At the r2SCAN+rVV10 level, L12 YPd3 (#221) shows a cell volume per atom of 17 Å³ per atom. In the lab, it shows a volume of 16.89 Å³/atom (diffraction).

According to LC-ωPBE, NbI5 (P-1) (on the r2SCAN+rVV10 structure) has a computed bandgap of 5.6 eV. When NbI5 (phase not stated) is measured, the band gap is 1.0 eV.